DFT results

Crystal  Space group  System  Theory  Remark  Result  measured
rhombohedral Cr2Te3  #148  -  hybrid DFT (HSE06)  -  magnetic moment 1.2 μB per atom  Cr2Te3 (P-31c): net moment = 0.8 μB/atom (from magnetisation measurements)
trigonal In4Ga4SSe7  #156  -0.75% biaxial strain in the (0001) plane  SevenNet-l3i5+D3(BJ) (machine-learned potential)  -  atomic volume 27 Å^3/atom  -
monoclinic In2Ga5AlN8  #8  +4.5% biaxial strain in the (100) plane, other dimensions held  DFT (PBE)  -  hole eff. mass (directional harmonic avg.) 0.233 m_0; E_strained − E_unstrained 52.97 meV atom⁻¹; ⟨σ∥⟩ (tension positive) 13.30 GPa  -
rhombohedral InAlO3  #155  +2% biaxial strain in the (10-10) plane  PET-MAD-S 1.6 (machine-learned potential)  -  E_strained − E_unstrained 9.118 meV atom⁻¹; ⟨σ∥⟩ (tension positive) 6.688 GPa  -
hexagonal CsYO2  #194  -  DFT (PBE)  -  calculated direct gap Eg,dir 3.099 eV  -
cubic Zn4Se3S  #221  -  CHGNet 0.3.0 (machine-learned potential)  -  atomic volume 19 Å^3/atom  -
Sr2YNbO6  P4/mmm  -  SevenNet-l3i5 (machine-learned potential)  -  atomic volume 15 Å^3/atom  Sr2YNbO6 (P21/c): volume = 14.05 Å³/atom (293 K, diffraction)
rhombohedral RhFe4  #166  -  DFT (PBEsol)  doubtful  DOS near EF (about ±0.2 eV) 1.219 states/eV per atom; spin polarization P close to the Fermi level -11.01 %  -
trigonal NbSi7C4Ge4  #156  -  rev-vdW-DF2  -  E_form 0.2 eV per atom  -
tetragonal GdCoAgB2  #119  at 12 GPa  DFT (PBEsol)  -  relative change in volume ΔV/V0 -6.161 %  -
TiAl5  P-3m1  -  DFT (r2SCAN)  -  calculated band gap Eg 0.0 eV  -
Ba2ZrTiO6  Fm-3m  -  TPSS  -  calculated direct gap Eg,dir 2.451 eV  -
rhombohedral NiAgCu2  #166  -  EAM (force field)  without LO-TO splitting  maximum zone-center phonon frequency (no LO-TO splitting) 262 1/cm  -
orthorhombic TiCoNiSi6  #44  -  DFT (PBEsol)  -  theoretical density 4.514 g cm⁻³; mean distance to the closest neighbouring atom 2.354 Å; cell length a 3.697 Å; lattice parameter b 6.519 Å; lattice constant c 10.20 Å; average nearest-neighbor distance at the 8-coordinate Ti site 2.607 Å  -
tetragonal VO2  #141  -  DFT (PBE)  -  DOS near EF (about ±0.2 eV) 0.632 states/eV per atom; spin polarization P close to the Fermi level 97.62 %; maximum atom-resolved spin moment 1.070 μB  -
tetragonal MgHgS2  #115  -2.4% biaxial strain in the (001) plane  PET-MAD-S 1.6 (machine-learned potential)  -  E_strained − E_unstrained 3.921 meV atom⁻¹; ⟨σ∥⟩ (tension positive) -1.084 GPa  -
K2TaNbO6  Fm-3m  -  DFT (PBE)  -  atomic volume 13 Å^3/atom  -
B20 CoSi  P213  +1% biaxial strain in the (111) plane  PET-MAD-S 1.6 (machine-learned potential)  -  atomic volume 11 Å^3/atom  -
rhombohedral Sc2Sb2SeTe5  #160  -  SevenNet-0+D3(BJ) (machine-learned potential)  -  G_VRH 13.38 GPa; Young's modulus (Voigt–Reuss–Hill average) 36.28 GPa; elastic stiffness constant C11 64.37 GPa; elastic stiffness constant C12 26.87 GPa; elastic stiffness constant C13 32.73 GPa; elastic stiffness constant C33 65.08 GPa  -
tetragonal WMoO6  #90  -  SevenNet-0 (machine-learned potential)  without LO-TO splitting  maximum zone-center phonon frequency (no LO-TO splitting) 1035 1/cm  -
trigonal GaAlN2  #156  -  PET-OMat-S (machine-learned potential)  -  atomic volume 11 Å^3/atom  -
hexagonal MoN  #194  -  DFT (PBE)  -  cell length a 2.861 Å; lattice constant c 11.40 Å; theoretical density 9.033 g cm⁻³; mean distance to the closest neighbouring atom 2.167 Å; shortest interatomic distance involving Mo 2.151 Å  MoN (phase not stated): density = 9180 kg/m³
rhombohedral Mg2FeNi3O8  #166  -  DFT (r2SCAN)  -  magnetic moment 0.6 μB per atom  -
cubic SiSn  #225  -  DFT (PBEsol)  -  DOS near EF (about ±0.2 eV) 0.524 states/eV per atom; average band velocity magnitude at EF 13.04 10⁵ m/s  -
hexagonal Mo2SSe3  #187  -0.5% biaxial strain in the (0001) plane  SCAN  -  electron effective mass 0.64 m_0  -
monoclinic Ge3Sb2S3Te3  #8  -0.75% biaxial strain in the (100) plane  DFT (r2SCAN)  -  E_strained − E_unstrained 0.742 meV atom⁻¹; ⟨σ∥⟩ (tension positive) -0.482 GPa  -
orthorhombic NaGe2N3  #36  -2.25% uniaxial strain along [010]  HSE06@PBE  -  calculated band gap Eg 3.7 eV  -
orthorhombic Cu3AsS4  #31  -0.8% biaxial strain in the (001) plane  DFT (r2SCAN)  -  longest S bond length in the first coordination shell 2.297 Å; relative change in the (001) interplanar spacing 0.439 %  -
trigonal Ga2AlPAs2  #156  -  DFT (PBE)  -  lowest optical-branch frequency at the BZ center (negative for an imaginary mode) 56.82 1/cm  -
tetragonal Zr3Ti2N5  #139  -  PET-OMat-S (machine-learned potential)  -  atomic volume 11 Å^3/atom  -
trigonal WMoSe4  #164  -  rev-vdW-DF2  -  calculated direct gap Eg,dir 1.269 eV  WMoSe4 (alloy, P63/mmc): smallest direct gap = 1.6 eV (80 K, reflectance)
orthorhombic Ba3HfZr2O9  #65  -  LAK  doubtful  hole eff. mass (directional harmonic avg.) 1.298 m_0  -